Computed values

With LDA, we obtain for an ultrathin sheet of 1T-hafnium disulfide in P$\bar{3}$m1, No. 164 (number of layers: 2) an ionisation energy of 6.47 eV. With PBE, we obtain for chalcopyrite copper aluminum disulfide (110) (9.4 Å thin film) an ionisation energy of 5.55 eV. With r²SCAN, we obtain for Al$_{2}$B$_{2}$N$_{3}$P (010) in Cm, No. 8 (6.7 Å thin film) an ionisation energy of 5.09 eV. Calculations on the (110) surface of zinc-blende InSb in F-43m (9.1 Å film) with LDA yield an ionisation energy of 4.74 eV. Experiment gives it an ionisation energy of 4.77 eV (single crystal, (110) face, 300 K, p-type, 5e14 cm-3, photoelectric emission). With PBE, we obtain for MgZnO$_{2}$ (11$\bar{2}$0) in P3m1, No. 156 (4.9 Å thin film) an ionisation energy of 5.41 eV. Calculations on a (110) thin film of aluminum phosphide (thickness of about 12 Å, with substitution of the outermost P by N) with r²SCAN yield an ionisation energy of 4.94 eV. With PBE, we obtain for the (100) surface of BaSrHfZrO6 in I-4 (11.7 Å film) an ionisation energy of 5.75 eV. Calculations on beta-silicon nitride (0001) (4.4 Å thin film) with LDA yield an ionisation energy of 6.28 eV. With revPBE, we obtain for neutral $\mathrm{Vac_{Se}}$ in a sheet of Ge$_{2}$SSe (32 atoms/cell) (remark: doubtful) an ionisation energy of 4.29 eV. Calculations on calcium iodide (001) in Pnnm, No. 58 (9.1 Å thin film) with r²SCAN yield an ionisation energy of 6.52 eV. With PBE, we obtain for the (010) surface of CaV2O6 in C2/m (7.3 Å film) an ionisation energy of 7.22 eV. With LDA, we obtain for an ultrathin sheet of 2H-tungsten ditelluride (number of layers: 3) an ionisation energy of 4.89 eV. Calculations on thortveitite-type magnesium pyroarsenate (110) (15.5 Å thin film) with PBE+D3(BJ) (remark: doubtful: the cells may differ in a second way, such as a distortion that only some of them made, so their differences needn't come from the stated change) yield an ionisation energy of 7.61 eV. With LDA, we obtain for a sheet of stibnite Sb2S3 in Pnma (1 layer) an ionisation energy of 5.56 eV. Calculations on antifluorite lithium oxide (111) (15.9 Å thin film) with LDA yield an ionisation energy of 4.42 eV. Calculations on an ultrathin sheet of W$_{2}$S$_{3}$Se in Pmc2$_{1}$, No. 26 (number of layers: 2) with HSEsol (remark: doubtful) yield an ionisation energy of 6.01 eV. With r²SCAN, we obtain for InScO$_{3}$ (11$\bar{2}$0) in R3c, No. 161 (8.2 Å thin film) an ionisation energy of 6.79 eV. With PBE, we obtain for alpha-copper indium diselenide (110) (6.2 Å thin film) an ionisation energy of 5.17 eV. In the lab, CuInSe2 (I-42d) shows an ionisation energy of 5.65 eV (single crystal, (011) face, photoelectron spectroscopy). With LDA, we obtain for GeSiO$_{4}$ (010) in P2$_{1}$/c, No. 14 (8.7 Å thin film) an ionisation energy of 8.69 eV. With HSE03, we obtain for an ultrathin sheet of W$_{2}$S$_{3}$Te in Pmc2$_{1}$, No. 26 (1-layer) (remark: doubtful) an ionisation energy of 5.16 eV. Calculations on aluminum antimonide (110) in F$\bar{4}$3m, No. 216 (13.1 Å thin film) with PBEsol yield an ionisation energy of 4.85 eV. Experiment gives it an ionisation energy of 5.22 eV (single crystal, (110) face, 2e+17 carriers per cm³, 300 K, p-type, photoemission threshold). With HSE06@PBE, we obtain for MgZn$_{2}$O$_{3}$ (11$\bar{2}$0) in P3m1, No. 156 (9.6 Å thin film) an ionisation energy of 7.07 eV. Calculations on MgSnS$_{2}$ (110) in P4/mmm, No. 123 (5.6 Å thin film) with LDA yield an ionisation energy of 4.30 eV. Calculations on wurtzite-derived magnesium germanium nitride (100) (5.5 Å thin film) with AM05 yield an ionisation energy of 4.71 eV.